DFT results

Formula	Space group	Case	Method	Result	lab value
Cs3P2Cl9	P-3m1	-	HSE06	theoretical largest eigenvalue gap in the neighborhood of the Fermi level 2.926 eV; theoretical gap between the highest occupied and lowest unoccupied levels 2.926 eV	-
KCl	-	Se substitutional on Cl (Se_Cl), site fraction 1/16	r2SCAN	theoretical largest eigenvalue gap in the neighborhood of the Fermi level 4.229 eV; theoretical gap between the highest occupied and lowest unoccupied levels 0.000 eV	undoped KCl (rocksalt, Fm-3m): band gap 8.4 eV
InAlN2	P3m1	-	SCAN	theoretical largest eigenvalue gap in the neighborhood of the Fermi level 0.826 eV; theoretical gap between the highest occupied and lowest unoccupied levels 0.826 eV	Al0.5In0.5N (alloy, wurtzite, P63mc): optical gap 2.56 eV (film, sputtered on sapphire, degenerate n-type 10^20-10^21 cm-3, Burstein-Moss shifted)
GaAl5P4Sb2	Cm	-	r2SCAN	theoretical largest eigenvalue gap in the neighborhood of the Fermi level 0.677 eV; theoretical gap between the highest occupied and lowest unoccupied levels 0.677 eV	-
trigonal MgZn₂O₃	P3m1	Al substitutional on Zn (Al_Zn) (site 4 of 4), site fraction 1/12	PBEsol	theoretical largest eigenvalue gap in the neighborhood of the Fermi level 0.842 eV; theoretical gap between the highest occupied and lowest unoccupied levels 0.000 eV	MgZn2O3 (alloy, P63mc): band gap 3.99 eV (film, optical transmission)
cubic Ga₃YN₄	P4̄3m	-	PBE0@PBE	theoretical largest eigenvalue gap in the neighborhood of the Fermi level 3.231 eV; theoretical gap between the highest occupied and lowest unoccupied levels 3.231 eV	-
rhombohedral GaAlAsSb	R3m	Si substitutional on As (Si_As), site fraction 1/7	PBE	theoretical largest eigenvalue gap in the neighborhood of the Fermi level 0.476 eV; theoretical gap between the highest occupied and lowest unoccupied levels 0.000 eV	-
monoclinic HfZrO₄	P2₁/m	-	PBE0@PBE	theoretical largest eigenvalue gap in the neighborhood of the Fermi level 6.953 eV; theoretical gap between the highest occupied and lowest unoccupied levels 6.953 eV	-
rhombohedral AlInGa₂S₆	R3	-	PBE+D3(BJ)	theoretical largest eigenvalue gap in the neighborhood of the Fermi level 0.993 eV; theoretical gap between the highest occupied and lowest unoccupied levels 0.993 eV	-
monoclinic La₅YO₉	Cm	N substitutional on O (N_O) (site 1 of 9), site fraction 1/18	HSE06	theoretical largest eigenvalue gap in the neighborhood of the Fermi level 2.462 eV; theoretical gap between the highest occupied and lowest unoccupied levels 2.248 eV; total magnetic moment per cell 1 μ_B; largest atomic spin magnetic moment 0.701 μ_B	-
tetragonal Sr₂ZrTiO₆	I4/m	-	HSE06	theoretical largest eigenvalue gap in the neighborhood of the Fermi level 4.188 eV; theoretical gap between the highest occupied and lowest unoccupied levels 4.188 eV	-
monoclinic ZrO₂	P2₁/c	-	r2SCAN	theoretical largest eigenvalue gap in the neighborhood of the Fermi level 4.118 eV; theoretical gap between the highest occupied and lowest unoccupied levels 4.118 eV	band gap 5.5 eV
orthorhombic CdSbS₂Cl	Pnma	-	PBE	theoretical largest eigenvalue gap in the neighborhood of the Fermi level 1.631 eV; theoretical gap between the highest occupied and lowest unoccupied levels 1.631 eV	-
rhombohedral ScInN₂	R3̄m	biaxial ε∥ = +1.6% in (0001) ∥ {111}_cubic	r2SCAN	theoretical largest eigenvalue gap in the neighborhood of the Fermi level 2.332 eV; theoretical gap between the highest occupied and lowest unoccupied levels 2.332 eV	-
α-Si₃N₄	-	neutral interstitial N (Nᵢ), simulation box of 28 atoms	PBEsol	theoretical largest eigenvalue gap in the neighborhood of the Fermi level 2.530 eV; theoretical gap between the highest occupied and lowest unoccupied levels 0.529 eV	undoped Si3N4 (P31c): optical gap 5.6 eV (powder, diffuse reflectance edge)
trigonal WMoS₃Te	P3m1	neutral S-on-Te antisite defect (S_Te), simulation box of 24 atoms	HSE06@PBE	theoretical largest eigenvalue gap in the neighborhood of the Fermi level 0.989 eV; theoretical gap between the highest occupied and lowest unoccupied levels 0.989 eV	-